We ran HSE06 on O10 Sr4 Ti3 in I4/mmm, No. 139 and found that its theoretical direct band gap is 3.71 eV and its theoretical band gap in the presence of spin-orbit coupling is 3.36 eV. Experimentally, O10 Sr4 Ti3 (I4/mmm) has a band gap of 3.39 eV (film, 49.3 nm, in the basal plane, ellipsometry and reflectivity).
We ran diffusion Monte Carlo on cohesion (with LDA's fixed nodes, against r2SCAN) on I8 Rb2 Sr3 in R-3m, No. 166 and found that its change in cohesive energy on going from DFT to diffusion QMC is 0.07 eV/atom.